Computed values

Formula & Symmetry & Case & Theory & Average volume per atom [Å^3/atom] & expt. \\
\hline
cubic O₃SrZr & Pm-3m & P = 5 GPa, initial structure Pm-3m & MACE-MPA-0 (machine-learned potential) & 14.3 & O3SrZr (Pnma) at ambient pressure: volume 13.79 Å³/atom (diffraction) \\